First-principles data

compound	symmetry	system	theory	remark	result	experiment
Ga₅N₂P₂As	I-4m2	-	MACE-MPA-0 (machine-learned potential)	-	volume 17 Å³/atom	-
BaHgF₂Cl₂	R-3m	-	SevenNet-l3i5 (machine-learned potential)	-	volume 27 Å³/atom	-
YPd₂Si₂	I4/mmm	at the lattice parameters of YNi₂Si₂	PET-MAD-S 1.6 (machine-learned potential)	-	shear modulus (Hill average) 84.57 GPa; Young's modulus (Hill average) 225.8 GPa; elastic constant C11 309.7 GPa; elastic constant C12 141.5 GPa; elastic constant C13 209.8 GPa; elastic constant C33 353.8 GPa	-
YCuOTe	Pmm2	-	GGA-PBEsol	-	volume 20 Å³/atom	-
In₂GaAlP₄	Cm	-	r2SCAN meta-GGA	-	mean distance from the P site to its 4 nearest neighbours 2.461 Å	-
In₂BP₂As	P3m1	-	LAK	-	energy of formation 0.0 eV/atom	-
GeIn₂Sb₂Te₇	P3m1	-	r2SCAN meta-GGA	doubtful: it includes the strain energy of another functional's geometry	energy of formation -0.2 eV/atom	-
silica	P6₃22	(11-20) in-plane biaxial strain of +1.5%, no out-of-plane cell relaxation	non-SCC DFTB (tight binding)	-	energy relative to the unstrained cell 3.932 meV/atom; mean in-plane stress, positive in tension 2.816 GPa	-
Li₂TaNbO₆	R-3	uniaxial [1-100] strain of -1.5%	SevenNet-l3i5 (machine-learned potential)	-	energy relative to the unstrained cell 1.511 meV/atom; uniaxial stress, positive in tension -2.921 GPa	-
HfSn₂S₆	C2/m	P = 1.5 GPa	HSE06@PBE	-	calculated smallest direct gap 1.634 eV	-
Ga2NP	P3m1	-	GGA-PBEsol	-	volume 16 Å³/atom	-
SnSSe	R3m	-	PBE0@PBE	-	calculated band gap 1.8 eV	SnSSe (alloy, P-3m1): band gap = 1.59 eV (nanostructure, diffuse reflectance)
Ta₃NbRu₄	Pmmm	-	MACE-MPA-0 (machine-learned potential)	-	volume 16 Å³/atom	-
K₂SbNbO₆	Pmm2	under biaxial strain of -2% in the (100) plane	PBE0@PBE	-	calculated band gap 3.4 eV	-
BiAsSe₂Te	-	2D sheet, biaxial in-plane strain ε = -2%	HSE03	-	calculated smallest direct gap 1.545 eV	-
cubic SnTiO₃	Pm-3m	-	HSE06 hybrid DFT	-	calculated band gap 2.0 eV	SnTiO3 (R-3): band gap = 1.82 eV (powder, diffuse reflectance)
thallium gallium telluride	-	2D sheet	HSE06 hybrid DFT	doubtful	ionization energy 5.6 eV	-
Y₃Pt₂Ga₉	Immm	under biaxial strain of -0.5% in the (100) plane	GGA-PBE	-	density of states within about 0.4 eV of the Fermi level 0.333 states/eV per atom; energy relative to the unstrained cell 0.601 meV/atom; mean in-plane stress, positive in tension -0.850 GPa	-
wurtzite aluminum nitride	P6₃mc	under biaxial strain of -4.5% in the (11-20) plane	PBE+D3(BJ)	-	volume 10 Å³/atom	unstrained AlN (P63mc): volume = 10.43 Å³/atom (diffraction)
Ba₂SnTiO₆	Amm2	-	SevenNet-0 (machine-learned potential)	-	volume 14 Å³/atom	-
wurtzite AlAs	P63mc	-3% biaxial strain in the (10-10) plane, other dimensions held	GGA-PBEsol	-	energy relative to the unstrained cell 23.97 meV/atom; mean in-plane stress, positive in tension -5.875 GPa	-
SrMnP₂	P4/nmm	-	GGA-PBE	not the ground state	net moment 0.0 μB/atom	-
In₂MnFeO₆	P-6m2	under biaxial strain of +3% in the (0001) plane	GGA-PBEsol	-	net moment 0.9 μB/atom	-
MgPdO₂	Pmna	-	HSE06@PBE	-	calculated smallest direct gap 2.926 eV	-